Computed values

[PBEsol] MgCd2S3 (space group I-4m2), +1% uniaxial strain along [001]: theoretical lowest direct band-gap energy E_dir = 1.625 eV
[LAK] Al3AsGaN3 (space group Cm), at 2 GPa: theoretical band gap E_g = 0.00 eV
[PBEsol] F3Li3MoS3 (space group R3): harmonic mean of the directional hole effective masses = 0.307 m_0
[r2SCAN+D3(BJ)] Zr3PtSe8 (space group P-3m1), at 3 GPa: volumetric strain = -6.931 %
[HSE06] Mo5Sc (space group C2/m), -1.5% biaxial strain in the (001) plane: mean atomic volume = 15.8 A^3/atom
[PET-OMat-S (machine-learned potential)] MoSi4Ti2V (space group Pmm2): mean atomic volume = 14.5 A^3/atom
[LDA+U] Cd2Zn2SSe3 (space group R3m): mean atomic volume = 23.3 A^3/atom
[PBEsol] Ag5Al3 (space group Cmmm): density of electronic states g(E) within roughly 0.2 eV on either side of the Fermi level = 0.219 states/eV per atom
[HSE06] La3SnO (space group Pm-3m), -0.8% biaxial strain in the (001) plane: lowest q = 0 optical phonon frequency ν_opt (minus sign if imaginary) = 93.90 cm^-1
[LDA] ZrTiPt2Si2 (space group P-4m2): ΔE_f = -1.01 eV/atom
[PBEsol] ordered Ga0.75Al0.25P0.5Sb0.5 (space group P3m1) (remark: without LO-TO splitting): highest-frequency Γ mode without LO–TO splitting = 417 cm^-1
[WC] BaAg2Sn (space group R-3m): mean atomic volume = 27.6 A^3/atom
[WC] LaSiZn (space group P6_3/mmc): density of electronic states g(E) within roughly 0.2 eV on either side of the Fermi level = 0.755 states/eV per atom
[vdW-DF-cx] AlGaPo4Sr (space group I222): ΔE_f = -0.53 eV/atom
[r²SCAN] BaMnSO (space group P21/m), on the lattice of BaCoSO: theoretical band gap E_g = 1.86 eV
[HSE06] AsIn6N2P2Sb (space group P1): ΔE_f = -0.04 eV/atom
[r2SCAN+rVV10] Rh2PdSi2 (space group P4/mbm): mean atomic volume = 13.2 A^3/atom
[r²SCAN] rubidium hydrosulfide (space group Cmcm), -1% biaxial strain in the (001) plane: static dielectric constant κ = 5.7
[LDA] BaLaP2Pd2 (space group P-3m1): density of electronic states g(E) within roughly 0.2 eV on either side of the Fermi level = 0.262 states/eV per atom
[HISS] Cu2GeMgS2Te2 (space group Fmm2): CBM effective mass = 0.40 m_0
[GW (G0W0@HSE06)] chalcopyrite copper gallium sulfide, +0.75% biaxial strain in the (001) plane: theoretical lowest direct band-gap energy E_dir = 2.096 eV; vs observed: unstrained CuGaS2 (I-42d): band gap 2.35 eV (powder, 295 K, diffuse reflectance)
[PET-OMat-S (machine-learned potential)] AlScSi (space group Cmcm): bulk modulus B = 95 GPa
[M08-HX] Sr3As2 (space group P-3m1), on the lattice of Ca3As2: theoretical lowest direct band-gap energy E_dir = 3.567 eV
[PBEsol] ordered In0.5Ga0.5BN2 (space group I-42m): lowest q = 0 optical phonon frequency ν_opt (minus sign if imaginary) = 204.8 cm^-1, average high-frequency dielectric constant = 6.325, average lattice thermal conductivity at 300 K = 37.61 W/m·K, κ_ph(300 K) perpendicular to the c axis = 37.92 W/m·K, κ_L,c(300 K) = 36.97 W/m·K, direction-averaged lattice contribution to the thermal conductivity at 300 K with every element isotopically pure = 38.31 W/m·K